Computed values

cubic perovskite potassium nickel trifluoride (space group Pm-3m) was studied in PBE, where its lattice parameter a equals 4.055 Å. As measured, it has a = 4.013 Å (perovskite, cubic perovskite cell). Within PBEsol, a substitutional S impurity at the N site (SN) (next to 2 Ge and 1 Si) in GeSiN2O (space group P2_1) (25% S) is found to have a lattice parameter a of 5.460 Å, a unit-cell parameter b of 5.060 Å, a lattice constant c of 5.856 Å, an average distance from the impurity site to the 3 nearest atoms of 2.310 Å and a change in cell volume per atom of 16.00 %. A 2D form of HfSSe was studied in LDA, where its lattice parameter a equals 3.620 Å, its unit-cell parameter b equals 18.77 Å and its distance between the outermost atomic planes equals 3.172 Å. Within PBE, orthorhombic LISe is found to have a lattice parameter a of 7.326 Å, a unit-cell parameter b of 8.556 Å, a lattice constant c of 6.924 Å, a D_calc of 4.281 g/cm^3, a ⟨d_NN⟩ of 2.585 Å and a shortest interatomic distance d_min of 2.569 Å. Experiment gives it a = 7.195 Å (powder X-ray diffraction, on the paper's own axes) and a density of 4.47 g/cm³ (orthorhombic). Within PBE, Zr3Hf2N5 (space group C2/m) is found to have a lattice parameter a of 5.603 Å, a unit-cell parameter b of 3.237 Å and a lattice constant c of 13.34 Å. Al3GaN4 (space group Cm) was studied in r2SCAN, where its lattice parameter a equals 10.08 Å, its unit-cell parameter b equals 6.248 Å and its lattice constant c equals 7.393 Å. Within PBE+D3(BJ), a substitutional As impurity at the S site (AsS) (site 2 of 2) in SnSSe (space group P3m1) (1 in 8) is found to have a lattice parameter a of 3.789 Å, a lattice constant c of 11.36 Å, an average distance from the impurity site to the 3 nearest atoms of 2.716 Å and a change in cell volume per atom of -1.951 %. ScInF6 (space group R-3) was studied in PBEsol, where its lattice parameter a equals 5.632 Å, its lattice constant c equals 14.14 Å, its D_calc equals 3.510 g/cm^3, its ⟨d_NN⟩ equals 2.017 Å and its shortest interatomic distance d_min equals 2.009 Å.